First-principles data

Q: What does PBE give for monoclinic HfO2 (space group P21/c) (+2% biaxial strain in the (001) plane)?
A: The cell length a is 5.243 Å, the cell parameter along the b axis is 5.293 Å, the unit-cell edge length c is 5.250 Å, the density is 9.758 g cm⁻³, the mean distance to the closest neighbouring atom is 2.110 Å and the minimum first-shell distance around Hf is 2.079 Å.
Experimentally, HfO2 (P21/c) has a = 5.116, b = 5.172, c = 5.295 Å (on the paper's own axes). Experimentally, unstrained HfO2 (monoclinic, baddeleyite type, P21/c) has a density of 10.108 g/cm³ (298 K, X-ray density).

Q: What does PW91+U give for Zr$_2$GeO$_6$ (space group P$\bar{3}$m1, #164)?
A: The hole effective mass (harmonic mean over directions) is 1.098 m_e.

Q: What does PBEsol give for tetragonal SrTiO$_3$ (+4.5% [110]/[001] shear strain)?
A: The calculated minimum vertical band gap is 1.843 eV.
Measurements on unstrained SrTiO3 (I4/mcm) find a band gap of 3.2 eV (single crystal, 4.2 K, spectroscopic ellipsometry).

Task: estimate the RPBE result for Ge$_3$C (space group P$\bar{4}$m2, #115).
Answer: D(E) averaged from about 0.2 eV below to about 0.2 eV above E$_F$ 0.106 states/eV per atom

Q: What does r2SCAN give for Pb$_2$SnTiO$_6$ (space group Pmm2, #25)?
A: The lowest zone-center optical phonon frequency (negative if imaginary) is -36.65 cm⁻¹.

Q: What does PBE give for pyrargyrite (Ag3SbS3) (space group R3c) (at 1 GPa)?
A: The mean atomic volume is 22.8 Å³ per atom.
Experimentally, Ag3SbS3 (R3c) at ambient pressure has a volume of 21.94 Å³/atom (diffraction).

Task: estimate the r2SCAN result for rock-salt YSb (space group Fm-3m).
Answer: cell length a 6.212 Å, density 5.837 g cm⁻³, mean distance to the closest neighbouring atom 3.106 Å and minimum distance from Y to any other atom 3.106 Å
In the lab, YSb (Fm-3m) shows a = 6.163 Å (rock salt, powder XRD refinement) and a density of 5.97 g/cm³ (298 K).

Task: estimate the LDA result for KLaO$_2$ (space group R$\bar{3}$m, #166) ((10$\bar{1}$0) biaxial strain, ε = +3.6%).
Answer: cell length a 3.641 Å, unit-cell edge length c 18.79 Å, density 4.722 g cm⁻³, mean distance to the closest neighbouring atom 2.507 Å, minimum first-shell distance around K 2.814 Å and maximum distance from K to its first-shell neighbors 2.921 Å
Measurements on unstrained KLaO2 (R-3m) find a = 3.7, c = 18.71 Å (diffraction). Measurements on unstrained KLaO2 (α-NaFeO2 type, R-3m) find a density of 4.72 g/cm³ (X-ray density).

Q: What does PBEsol give for BaAg2O2 (space group I41/amd) (+1% biaxial strain in the (110) plane) (remark: doubtful: the differences between the cells may be largely numerical noise or rounding)?
A: The hole effective mass (harmonic mean over directions) is 0.569 m_e.

Task: estimate the HSE06@PBE result for PbSi4C5 (space group I-4).
Answer: calculated VBM–CBM gap 2.79 eV

Task: estimate the r2SCAN result for NaTaSO2 (space group P4/mmm) (remark: doubtful).
Answer: hole effective mass (harmonic mean over directions) 0.546 m_e

Task: estimate the HSE06@PBE result for GaAlBN$_3$ (space group P3m1, #156).
Answer: calculated VBM–CBM gap 4.58 eV

Task: estimate the PBE result for Sr$_2$Ag$_5$Zn$_5$ (space group P6mm, #183) ((0001) biaxial strain, ε = +1.5%).
Answer: average in-plane normal stress (+ tensile, − compressive) 1.280 GPa

Task: estimate the PBEsol result for Cd3ZnSe4 (space group P3m1) (-2.25% biaxial strain in the (0001) plane).
Answer: strain perpendicular to the (0001) plane 1.870 %

Task: estimate the PET-OMat-S (machine-learned potential) result for Ge$_2$SiN$_4$ (space group Pm, #6).
Answer: formation enthalpy -0.43 eV per atom

Task: estimate the PBE result for α-MgSO$_4$ (+3.6% [010]/[100] shear strain).
Answer: energy relative to the unstrained structure 1.966 meV per atom and shear stress component 1.516 GPa

Q: What does rev-vdW-DF2 give for CdSnO2 (space group P4mm)?
A: The formation enthalpy is -1.12 eV per atom.

Task: estimate the PET-MAD-S 1.6 (machine-learned potential) result for PtCu$_3$Al$_6$ (space group Pm, #6) (+2% [001] uniaxial strain).
Answer: energy relative to the unstrained structure 3.356 meV per atom and uniaxial stress (+ tensile, − compressive) 3.540 GPa

Task: estimate the PBEsol result for ordered Ga$_{0.75}$Al$_{0.25}$N (space group Pm, #6).
Answer: cell length a 5.142 Å, cell parameter along the b axis 3.164 Å, unit-cell edge length c 5.476 Å, density 5.446 g cm⁻³, mean distance to the closest neighbouring atom 1.918 Å and cell angle beta (conventional cell) 90.04 °

Task: estimate the r2SCAN result for HfMo (space group Cmmm).
Answer: mean atomic volume 18.2 Å³ per atom

Task: estimate the PBE+D3 result for AlB$_3$N$_4$ (space group Imm2, #44) (at a pressure of 4.5 GPa).
Answer: calculated minimum vertical band gap 3.127 eV

Task: estimate the PBE+D3 result for NaH$_4$GaO$_4$ (space group P2/m, #10).
Answer: formation enthalpy -1.33 eV per atom

Q: What does PBE give for Li$_3$TlTe$_3$ (space group Pm$\bar{3}$m, #221)?
A: The lowest zone-center optical phonon frequency (negative if imaginary) is 24.52 cm⁻¹.

Task: estimate the GLLB-SC result for rhombohedral MoS$_2$ (+1.5% [0001]/[11$\bar{2}$0] shear strain).
Answer: calculated minimum vertical band gap 2.076 eV